Calculated properties

## GaPd6Ba2As (R-3m)
LDA results
calculated bandgap energy: 0.00 eV

## Hf3S5Te (P3m1)
TM results
density of states within about 0.2 eV of the Fermi energy: 0.203 states/eV per atom

## indium monoselenide (P63mc)
RS-DDH results
calculated bandgap energy: 1.16 eV
measured: InSe (γ): band gap = 1.25 eV (direct, bulk)

## C6H6F8O6 (C2/c), at 4 GPa
rVV10 results
volume per atom: 8.7 Å³ per atom
measured: C6H6F8O6 (C2/c) at ambient pressure: volume = 11.06 Å³/atom (293 K, diffraction)

## TaGaSrO5 (C2/c), +1.5% uniaxial deformation along [010], cell otherwise fixed
PET-OMat-S (machine-learned potential) results
ΔE vs. the undeformed cell: 2.307 meV atom⁻¹
uniaxial stress σ (positive in tension): 3.476 GPa

## Nb2CoCu (I4/mmm)
r²SCAN results
density of states within about 0.2 eV of the Fermi energy: 0.849 states/eV per atom

## delafossite CuLaO2
MGGAC results
CBM effective mass: 0.73 m_e

## TiLi2Ag2S4 (I-42m), +2% axial strain in the [001] direction
WC results
volume per atom: 20.4 Å³ per atom

## CrGa2TeO8 (Cmmm)
GGA-PBEsol results
volume per atom: 10.3 Å³ per atom

## BiNi6Sc (P4/mmm)
SevenNet-l3i5 (machine-learned potential) results
ΔEf: -0.12 eV/atom

## Hf2W7 (P-3m1)
GGA-PBEsol results
calculated bandgap energy: 0.00 eV

## Ta5WMo4 (P4/mmm)
r²SCAN results
a-axis length: 3.215 angstrom
c-axis lattice parameter: 16.13 angstrom
D_calc: 14.66 g/cm^3
mean nearest-neighbour distance: 2.785 angstrom

## niobium trisulfide-I, under biaxial strain of +0.8% in the (001) plane
rev-vdW-DF2 results
ΔE vs. the undeformed cell: 1.032 meV atom⁻¹
mean in-plane stress (negative in compression): 1.274 GPa

## wurtzite CdSe (P63mc), +2.25% shear strain between [0001] and [11-20]
MACE-MPA-0 (machine-learned potential) results
ΔE vs. the undeformed cell: 0.538 meV atom⁻¹
τ: 0.253 GPa

## Hf2ZrCo (Cmc21), -1.6% uniaxial strain along [100]
HISS results
density of states within about 0.2 eV of the Fermi energy: 0.692 states/eV per atom
ΔE vs. the undeformed cell: 3.734 meV atom⁻¹
uniaxial stress σ (positive in tension): -3.890 GPa

## V3Mg2O8 (C2/m), under biaxial strain of -3% in the (001) plane
MACE-MPA-0 (machine-learned potential) results
volume per atom: 11.1 Å³ per atom

## Al2Lu (P6/mmm)
WC results
calculated bandgap energy: 0.00 eV
measured: Al2Lu (Fd-3m): band gap = 0 eV (a metal, no gap)

## RuIn2 (P4/mmm)
AM05 results
remark: doubtful: it includes the strain energy of another functional's geometry
ΔEf: -0.05 eV/atom

## NiAuAgSb (P3m1)
rev-vdW-DF2 results
volume per atom: 18.1 Å³ per atom

## Mo4C3 (R-3m)
HSE results
calculated bandgap energy: 0.00 eV

## NiPd2CoFe4 (I4/mmm), under biaxial strain of +1.2% in the (001) plane
HSE results
density of states within about 0.2 eV of the Fermi energy: 0.352 states/eV per atom
spin polarization ratio near the Fermi energy: -50.55 %
highest spin moment of any atom: 3.297 μ_B

## AlInS2 (Cm)
SCAN results
calculated bandgap energy: 1.06 eV

## CoV5 (Cmmm)
HSE results
remark: doubtful: it includes the strain energy of another functional's geometry
ΔEf: -0.03 eV/atom

## MoCr2Se4Te2 (P3m1), at 1.5 GPa
LDA results
remark: not the ground state; doubtful
volume per atom: 20.1 Å³ per atom

## RuTi3 (Fm-3m), at 10 GPa
r²SCAN+SOC results
calculated bandgap energy: 0.00 eV

## VMn2 (I4/mmm)
RPA@PBEsol results
remark: doubtful: it includes the strain energy of another functional's geometry
ΔEf: -0.11 eV/atom

## AlGaZnS4 (I-4)
r²SCAN+rVV10 results
calculated direct band gap: 3.479 eV

## PbSn8 (I4/mmm)
r²SCAN results
calculated bandgap energy: 0.00 eV

## NbZrO4 (R-3m)
GGA-PBEsol results
volume per atom: 10.5 Å³ per atom

## FeLaSe3 (Pnma), AFM, alternating (001) planes
HSE results
highest spin moment of any atom: 3.812 μ_B

## Sn2VTaSe8 (P-1)
rVV10 results
volume per atom: 25.0 Å³ per atom

## PdAuIn (I4mm)
PET-OMAD-S (machine-learned potential) results
lowest zone-centre optic mode frequency (negative when imaginary): 110.5 cm^-1